Simulation summary

At the GGA-PBEsol level, the (0 1 0) surface plane of GaAl2Sb3 [Cm] (19.6 Å thick) shows a surface energy per unit area of 0.60 J m-2.
At the GGA-PBEsol level, the (11-20) surface plane of NaNbO3 [R3c] (5.5 Å thick) shows a surface energy per unit area of 0.76 J m-2.
At the GGA-PBE level, the (1 0 0) surface plane of Ni3IrGe2Si2 [I4mm] (4.6 Å thick) (remark: doubtful) shows a density of states within about 0.2 eV of the Fermi energy of 0.437 states/eV per atom.
At the MACE-MPA-0+D3(BJ) (machine-learned potential) level, a neutral aluminum monovacancy (site 1 of 3) in In2Al3As2Sb3 [Cm] (30 atoms per supercell, pure elements as reference) shows a defect formation enthalpy ΔH_f of 1.74 eV.
According to GGA-PBEsol, a (110) film of Fe3Al (about 8 Å thick) has a magnetic moment per atom of 1.67 μB/atom.
At the GGA-PBE level, the (0 1 0) surface plane of γ-AlH3 (7.4 Å thick) shows a surface energy per unit area of 0.26 J m-2.
According to GGA-PBE, Ti3HfCN3 [P4/mmm] has a density of states within about 0.4 eV of the Fermi energy of 0.394 states/eV per atom.
According to GGA-PBE, the (1 0 0) surface plane of TiNbP2 [Imm2] (9.9 Å thick) has a surface energy per unit area of 2.36 J m-2.
According to optB88-vdW, the (100) surface of La3Sc [Imm2] (7.2 Å film) has an electron work function of 2.96 eV.
Experimentally, bulk LaVO4 (monoclinic monazite, P21/c) has a band gap of 3.5 eV (powder). At the HSE level, the (1 1 0) surface plane of tetragonal LaVO4 [I4_1/amd] (5.3 Å thick) shows a computed band gap of 4.88 eV.
In experiments on AgCl (Fm-3m), the electron affinity is 3 eV. At the HSE06@PBE level, the (110) surface of rock-salt AgCl [Fm-3m] (3.9 Å film) shows an electron affinity (EA) of 3.96 eV.
At the r²SCAN level, the (100) surface of Al5P3Sb2 [I-4m2] (8.1 Å film) shows a computed direct band gap of 1.211 eV.
According to GGA-PBEsol, KAgAlF5 [Pmmm] has a one-third of the trace of the high-frequency dielectric tensor of 2.196 and a polarization-averaged long-wavelength refractive index of 1.482.
At the GGA-PBEsol level, La4AgAuCu2Se8 [P2] (remark: doubtful: the cell and its end members may not have kept one structure) shows a La2AuCuSe4–La2AgCuSe4 mixing energy (Pma2 endmembers as reference) of 0.071 meV per atom.
At the WC level, the (001) surface of Fe2Pt3Ni [P2/m] (6.6 Å film) shows a density of states within about 0.2 eV of the Fermi energy of 1.134 states/eV per atom, a spin polarisation of the electronic states near the Fermi level of -57.59 % and a largest single-site spin moment (m_max) of 3.143 Bohr magnetons.
According to r²SCAN, the (110) surface of CuInTe2 [I-42d] (6.7 Å film) has an E_vac − E_VBM of 5.02 eV.
At the GGA-PBE level, B2 RhAl shows a density of states within about 0.2 eV of the Fermi energy of 0.287 states/eV per atom and a mean carrier speed at the Fermi energy of 5.500 10⁵ m/s.
According to r²SCAN, the (11-20) surface plane of FeNiCu [P3m1] (6.2 Å thick) (remark: doubtful: it includes the strain energy of another functional's geometry) has a surface energy per unit area of 2.15 J m-2.
According to GGA-PBEsol, the (0001) surface plane of rhombohedral Sb [R-3m] (14.7 Å thick) has a surface energy per unit area of 0.29 J m-2.
According to MACE-MPA-0 (machine-learned potential), neutral interstitial hydrogen in rock-salt TaC (32-atom simulation cell, C-rich chemical potentials) has a defect formation enthalpy ΔH_f of 1.65 eV.
At the GGA-PBEsol level, the (1 0 0) surface plane of TiGeSi [Fdd2] (6.1 Å thick) shows a mean nearest-neighbour distance of 2.508 Å, an extent of the slab's atomic coordinates along the surface normal of 5.104 Å and a shortest nearest-neighbor distance of 2.463 Å.
According to GGA-PBE, a neutral N vacancy in δ′-NbN [P63/mmc] (36-atom cell, N-rich) has a defect formation enthalpy ΔH_f of 2.64 eV.
According to PBE+D3(BJ), a sheet of Mo5Se7Te3 [Cm] (2 layers) (remark: doubtful) has an E_vac − E_VBM of 5.37 eV.
Measurements on Ni (Fm-3m) find a mean surface energy of 2.28 J/m² (crystal-vapor). According to EAM (force field), the (1 1 1) surface plane of Ni [Fm-3m] (18.0 Å thick) has a surface energy per unit area of 1.63 J m-2.
At the r²SCAN level, the (0 0 1) surface plane of Na2CdSnS4 [I-42m] (16.4 Å thick) (remark: doubtful: it includes the strain energy of another functional's geometry) shows a surface energy per unit area of 0.79 J m-2.
At the GGA-PBEsol level, the (1 0 0) surface plane of LaFeSi [P4/nmm] (16.2 Å thick) (remark: doubtful) shows a surface energy per unit area of 1.57 J m-2.
According to revPBE, an isolated sheet of ordered CrI0.5Cl2.5 (remark: doubtful) has an E_vac − E_VBM of 6.51 eV.
According to GGA-PBEsol, the (1 0 0) surface plane of ordered W0.4Mo0.6 [C2/m] (7.0 Å thick) has a density of states within about 0.2 eV of the Fermi energy of 0.870 states/eV per atom.
At the GGA-PBE level, a (001)-oriented slab of WSi2 (film thickness ~12 Å) shows an electron work function of 4.50 eV.
At the GGA-PBEsol level, the (010) surface of Fe5CoNi2 [Cmm2] (3.8 Å film) shows a mean nearest-neighbour distance of 2.361 Å, an extent of the slab's atomic coordinates along the surface normal of 1.937 Å and a shortest nearest-neighbor distance of 2.293 Å.
According to PET-OMat-S (machine-learned potential), the (11-20) surface plane of GaSe [P6_3/mmc] (7.7 Å thick) has a surface energy per unit area of -0.06 J m-2.
At the PBE0@PBE level, neutral indium on the aluminum site (site 1 of 5) in In2Al5P6As [Cm] (42-atom supercell) shows a computed max. energy gap near E_F of 2.568 eV and a computed energy gap between occupied and unoccupied states of 2.568 eV.